Computed values

- rhombohedral Sn2ZrHfO6 (R3m): GGA-PBEsol calculated direct gap E_g,dir 2.668 eV
- trigonal GaAl5P3As3 (P3m1), +1% biaxial strain in the (0001) plane: DFT-LDA calculated direct gap E_g,dir 1.393 eV
- rhombohedral AlGaN2 (R-3m): GGA-PBE calculated direct gap E_g,dir 2.592 eV
- orthorhombic BaCdOS (Cmcm), on the lattice of BaZnOS: HSE06@PBE calculated direct gap E_g,dir 3.062 eV
- rhombohedral SnPbSeTe (R3m): HSE06@PBE calculated direct gap E_g,dir 0.548 eV
- trigonal yttrium sesquioxide (Y2O3) (P-3m1), on the lattice of La2O3: PBE+D3(BJ)-ATM calculated direct gap E_g,dir 3.480 eV [expt.: unstrained Y2O3 (cubic, Ia-3): band gap 5.6 eV]
- orthorhombic SnGeSe2 (Pmc21), +2% uniaxial strain along [100], other dimensions held: GGA-PBE calculated direct gap E_g,dir 0.841 eV
- cubic LaAlO3 (Pm-3m): r²SCAN calculated direct gap E_g,dir 4.149 eV [expt.: LaAlO3 (perovskite, R-3c): band gap 5.6 eV]
- antiperovskite Ca3SnO: HSE calculated direct gap E_g,dir 0.452 eV
- Ge3Si3N8 (C2), +2.4% uniaxial strain along [001], other dimensions held: HSE06@PBE calculated direct gap E_g,dir 4.597 eV
- beta-GaSe (P63/mmc): HSE calculated direct gap E_g,dir 1.756 eV [expt.: smallest direct gap 1.97 eV (powder, diffuse reflectance)]
- skutterudite CeFe4P12: HSE calculated direct gap E_g,dir 1.553 eV [expt.: band gap 0.1 eV (filled skutterudite, NMR)]
- spinel ZnGa2O4 (Fd-3m): HSE06@PBE calculated direct gap E_g,dir 4.131 eV
- cubic perovskite CsCdF3 (Pm-3m), +3.6% uniaxial strain along [001]: PBEsol+D3(BJ) calculated direct gap E_g,dir 4.279 eV
- monoclinic Sc4InAlN6 (C2/m), -2% uniaxial strain along [001]: PBE0 calculated direct gap E_g,dir 2.732 eV
- orthorhombic chromic anhydride (CrO3) (Ama2), +3% uniaxial strain along [100], other dimensions held: DFT-LDA calculated direct gap E_g,dir 1.936 eV [expt.: unstrained CrO3 (Ama2): optical gap 2.0 eV]